Simulation summary

Al2Au2Se3S (space group Pm) by DD-RSH-CAM → calculated energy gap 3.09 eV
Al2La2SeS3 (space group Pm) by DFT (r2SCAN) (remark: doubtful) → hole eff. mass (directional harmonic avg.) 0.931 mₑ
Cs2SiCl4Br2 (space group I4/mmm) by DFT (r2SCAN) → lowest zone-centre optic mode frequency (negative when imaginary) 45.03 cm-1
Li3PSe4 (space group P-43m), constrained to the Li3PS4 lattice by DD-r²SCANH → calculated minimum direct band gap 4.007 eV
In3Ru (space group P42/mnm), uniaxial [110] strain of +1.6% by MACE-MPA-0 (machine-learned potential) → lowest zone-centre optic mode frequency (negative when imaginary) 47.98 cm-1
PtLiF6 (space group R-3) by OFR2 → D(E) averaged from about 0.2 eV below to about 0.2 eV above EF 1.038 states/eV per atom
GaAlIn2S2Se2 (space group Pm) by r²SCAN+rVV10 → me* 0.21 mₑ
Mn2SrAs2 (space group P-3m1) by PET-OMat-S (machine-learned potential) (remark: not the ground state; without LO-TO splitting) → highest Γ-point phonon frequency 267 cm-1
PdSr3Ba2 (space group Immm), (001) in-plane biaxial strain of -2.4% by MS0 → D(E) averaged from about 0.2 eV below to about 0.2 eV above EF 0.875 states/eV per atom, strain energy per atom 6.396 meV per atom, average in-plane normal stress (+ tensile, − compressive) -0.780 GPa
Al4ScP5 (space group I-4) by hybrid DFT (HSE06) → calculated energy gap 2.48 eV
AlW (space group P4/nmm) by hybrid DFT (HSE06) → D(E) averaged from about 0.2 eV below to about 0.2 eV above EF 0.281 states/eV per atom, average band velocity magnitude at EF 7.039 10⁵ m/s
Rb2AsOF5 (space group I4mm) by DFT (PBEsol) → me* 0.83 mₑ
ZnAgRbS2 (space group C2/c) by DFT (r2SCAN) → atomic volume 24.0 Å³ per atom
ilmenite-type TiZnO3, uniaxial [0001] strain of +2.25% by DFT (r2SCAN) → atomic volume 10.4 Å³ per atom
Rh2O3(II)-type In2O3, (010) in-plane biaxial strain of -3% by DFT (r2SCAN) → atomic volume 11.9 Å³ per atom; vs observed: unstrained In2O3 (R-3c): volume = 12.61 Å³/atom (diffraction)
FeCo4Ga3 (space group P4/mmm) by HSE12s (remark: doubtful) → atomic volume 13.6 Å³ per atom
BaLaTe2 (space group R-3m), +2% biaxial strain in the (0001) plane by DFT (PBEsol) (remark: without LO-TO splitting) → highest Γ-point phonon frequency 134 cm-1
SnPdBaSi2 (space group I4mm) by DFT (r2SCAN) → phonon resistivity ρph perpendicular to c at room temperature 16.19 μΩ cm, phonon-induced electrical resistivity in the c direction at room temperature 34.45 μΩ cm, e-ph coupling constant 0.452, electron MFP at room temperature 8.571 nm
H3SBr (space group R3m), uniaxial [1-100] strain of +1.5% by optB88-vdW → atomic volume 15.3 Å³ per atom
YLiS2 (space group P-3m1) by SevenNet-0 (machine-learned potential) (remark: without LO-TO splitting) → highest Γ-point phonon frequency 327 cm-1
SrS2 (space group I4/mcm) by HSE06+BSE → binding energy of the lowest Q = 0 exciton 0.464 eV, 589 nm refractive index with excitonic contributions included 2.451
TiZrSe2Te2 (space group P3m1) by r²SCAN+D3(BJ) → cell parameter a 3.774 angstrom, unit cell dimension c 12.89 angstrom, density 5.770 g/cm³, ⟨dNN⟩ 2.688 angstrom, shortest Te–neighbor distance in the first coordination shell 2.807 angstrom, largest Te–ligand distance in the first coordination shell 2.892 angstrom
CuO (space group I41/a) by DFT (r2SCAN) → D(E) averaged from about 0.4 eV below to about 0.4 eV above EF 0.444 states/eV per atom
GaZn2Cd (space group P4/mmm), constrained to the AuZn2Ga lattice by DFT (r2SCAN) → D(E) averaged from about 0.2 eV below to about 0.2 eV above EF 0.221 states/eV per atom, free-carrier plasma energy averaged over all directions 9.347 eV, unscreened plasma energy in the basal plane 10.66 eV, Drude ħω_p (c-axis component) 5.913 eV, (ρλ)_avg over directions 9.082 10⁻¹⁶ Ω m², (ρλ)_ab 7.097 10⁻¹⁶ Ω m²
Co2Cr (space group Fmmm) by DFT (r2SCAN) → atomic volume 10.4 Å³ per atom
wolframite-type TaScO4 (space group P2/c), uniaxial [010] strain of -3% by DFT (r2SCAN) → εs 22.5
NbTaLu2Se8 (space group C2) by DFT (PBEsol) → atomic volume 23.2 Å³ per atom
ordered AlP0.5Sb0.5 (space group R3m), uniaxial [0001] strain of +0.75% by DFT (PBEsol) → strain energy per atom 0.498 meV per atom, uniaxial normal stress (compression negative) 0.868 GPa
InSbTe2 (space group Cm) by DFT (r2SCAN) → max. Γ phonon freq. (computed cell) 148.8 cm-1
ZnSrBaGe (space group R3m) by DFT (r2SCAN) → density 4.229 g/cm³, ⟨dNN⟩ 2.947 angstrom, cell parameter a 4.378 angstrom, unit cell dimension c 25.76 angstrom, average distance from the Ge site to its 3 nearest neighbors 2.530 angstrom
In4PAsSb2 (space group Pmm2), (001) in-plane biaxial strain of +0.5% by DFT (r2SCAN) → strain energy per atom 0.335 meV per atom, average in-plane normal stress (+ tensile, − compressive) 0.350 GPa
ZnHg2Mg3Se6 (space group P3m1) by optB88-vdW (remark: doubtful: it includes the strain energy of another functional's geometry) → E_form -0.82 eV/atom